DFT results

Measurements on LiZnP (F-43m) find a volume of 16.08 Å³/atom (diffraction). When LiZnP (F-43m) is calculated with DFT (PBE), the average volume per atom is 16 Å³ per atom.
When a neutral Al antisite on the Mg site in tetragonal MgAl₂ (I4/mmm, #139) (27-atom supercell) is calculated with DFT (r2SCAN), the mean outward relaxation of the nearest neighbours around the defect is -0.032 Å and the maximum displacement of a host atom from its unrelaxed position is 0.038 Å.
When monoclinic cesium germanium chloride (CsGeCl₃) (P2₁/m, #11) is calculated with DFT (PBE), the electron band mass is 1.36 m0.
When orthorhombic SiGe (0 0 1) (Pmma, #51) (5.5 Å layer with hydrogen surface passivation) is calculated with DFT (LDA), the ionisation energy is 5.3 eV.